First-principles data

formula & space group & system & experiment & method & remark & mean atomic volume [Å³/atom] \\
\hline
Hf$_2$MgSi$_2$ & Immm & - & - & PET-OMat-S (machine-learned potential) & - & 17.6 \\
ordered Al$_{0.25}$In$_{0.5}$Ga$_{0.25}$P$_{0.75}$Sb$_{0.25}$ & Pm & +1.6% isotropic strain within the (001) plane & - & SevenNet-l3i5 (machine-learned potential) & - & 26.2 \\
titanium dichloride & Fmm2 & - & - & optB88-vdW & - & 19.4 \\
Pb$_2$Se$_3$ & R$\bar{3}$c & -1% isotropic strain within the (0001) plane & - & GFN1-xTB (tight binding) & - & 27.2 \\
MnCoP$_2$ & P4/mmm & pressurized to 6 GPa & - & DFT-r2SCAN & - & 10.3 \\
GaSc$_2$N$_3$ & Cmcm & +3% isotropic strain within the (100) plane & - & DFT-r2SCAN & - & 13.0 \\
ordered Al$_{0.75}$Ga$_{0.25}$GeSe & R$\bar{3}$m & - & - & HSE06+D3 & - & 25.0 \\
BaSrCrNbO$_6$ & F$\bar{4}$3m & ↑↓↑↓ spin stacking of (001) planes & - & DFT-PBEsol & - & 12.4 \\
CI$_2$Se$_4$ & Pna2$_1$ & pressurized to 4 GPa & - & r2SCAN+rVV10 & - & 25.2 \\
In$_8$Se$_3$ & R$\bar{3}$m & - & - & rev-vdW-DF2 & - & 27.1 \\
Tm$_2$PdPtSb$_2$ & P$\bar{4}$m2 & - & - & DFT-r2SCAN & - & 23.5 \\
bromoform (CHBr$_3$) & P6$_3$ & pressurized to 8 GPa & - & rVV10 & - & 17.8 \\
Co6Al2BC & R-3m & - & - & DFT-PBEsol & - & 10.1 \\
Zn$_3$CuS$_4$ & P$\bar{4}$3m & uniaxial strain ε = +1% along [111] & - & DFT-PBEsol & - & 18.7 \\
RuZn7 & Fm-3m & - & - & DFT-PBEsol & - & 13.6 \\
MgLa$_2$CoO$_6$ & R$\bar{3}$ & uniaxial strain ε = +0.8% along [0001] & - & CHGNet 0.3.0 (machine-learned potential) & - & 11.8 \\
Sn$_3$Se$_4$ & C2/m & -1% isotropic strain within the (001) plane & - & DFT-PBEsol & - & 27.1 \\
tellurium & P3$_1$21 & - & volume 34.00 Å³/atom (diffraction) & r2SCAN+D3(BJ) & - & 34.1 \\
Mn2CoGe & P4/mmm & +3% biaxial strain in the (001) plane & - & HSE12 & doubtful: it relaxed to a cell whose proportions differ from the given one's by over 8% & 15.7 \\
PdAuAg$_2$ & P$\bar{3}$m1 & - & - & DFT (LDA) & - & 18.8 \\
B$_7$P$_2$AsSb$_4$ & R3m & - & - & DFT-PBEsol & - & 15.5 \\
Cd$_5$Hg$_2$STe$_6$ & Cm & - & - & DFT-r2SCAN & - & 33.8 \\
BaNb$_5$O$_8$ & P4/m & +0.75% isotropic strain within the (001) plane & - & PET-OMAD-S (machine-learned potential) & - & 12.9 \\
Cu$_3$IrZn$_8$ & Pm$\bar{3}$m & - & - & DFT-PBEsol & - & 15.6 \\